Simulation summary

1. MgZnO2 [P3m1], Al substituting for Zn (site 1 of 3), 1 in 9: GGA-PBE lattice constant a 3.296 Å, lattice constant c 15.65 Å, mean distance from the doped site to its 4 nearest neighbours 1.812 Å, change in volume per atom -0.045 %
2. Mg$_4$SnGeSi$_2$N$_8$ [P1, #1]: PET-OMAD-S (machine-learned potential) volume 11.7 Å³ per atom
3. zinc-blende InSb [F-43m], (110) surface, 14.1 Å film: MACE-MPA-0+D3(BJ) (machine-learned potential) surface energy 0.58 J/m²
4. half-Heusler YPdSb, neutral missing Y atom, 24-atom simulation cell, with respect to the elemental phases: GGA-PBE formation energy 4.14 eV
5. Hf$_2$TiS$_3$Se$_3$ [P3m1, #156], As incorporated on the Se sublattice (site 1 of 3), on 1 of 12 sublattice sites: PET-OMat-S+D3(BJ) (machine-learned potential) substitution energy 1.66 eV
6. Ti$_2$GaAl intermetallic [Pmmm, #47], (110)-oriented surface, thickness t = 4.6 Å: PET-OMAD-S (machine-learned potential) surface energy 1.79 J/m²
7. β-BiI [C2/m]: vdW-DF computed widest gap near the Fermi level 0.805 eV, computed gap between filled and empty levels 0.805 eV; vs observed: band gap 0.14 eV (ARPES on cleaved)
8. Cu$_2$ZnSnS$_4$ (copper zinc tin sulfide) [I-42m, #121], Ga incorporated on the Sn sublattice, on 1 of 4 sublattice sites: GGA-PBEsol (remark: doubtful) mean distance from the doped site to its 4 nearest neighbours 2.319 Å